Pt1 S1 Te1 [P3m1], nanosheet, 1 layer thick by PBE+D3(BJ) (remark: doubtful) => IP 4.8 eV
aluminum [Fm-3m] by PBE => D(E) averaged from about 0.4 eV below to about 0.4 eV above EF 0.412 states/eV per atom, GH 26.62 GPa, VRH-averaged elastic modulus E 71.63 GPa, C11 105.4 GPa, C12 62.99 GPa, C44 31.00 GPa [experimental value: shear modulus = 25 GPa (approximate), Young's modulus = 71 GPa (in tension), C11 = 108.2 GPa (fcc, single crystal, 298 K), C12 = 61 GPa (fcc, single crystal, 298 K), C44 = 29 GPa (face-centred cubic, literature experiment)]
NiCu3 [Pmmm], (110) surface, 8.3 Å film by PBE => surface formation energy 1.5 J/m^2
(100) S1 Se1 Te4 Y4 surface [Imm2], film thickness 8.9 Å by r2SCAN => electron affinity (EA) 3.5 eV
(010) ordered W0.5Mo0.5Si2 surface [Cmmm], film thickness 15.7 Å by AM05 => electron work function 4.4 eV
ScAlGaN3 [C2/c], (010) surface, 13.9 Å film by r2SCAN => electron affinity (EA) 2.6 eV
ordered Si0.5Ge0.25Sn0.25 [P3m1] by r2SCAN => D(E) averaged from about 0.4 eV below to about 0.4 eV above EF 0.046 states/eV per atom
Al2 Ga1 In1 O6 [R3] by PBE+D3(BJ) (remark: doubtful: it includes the strain energy of another functional's geometry) => heat of formation -2.4 eV atom⁻¹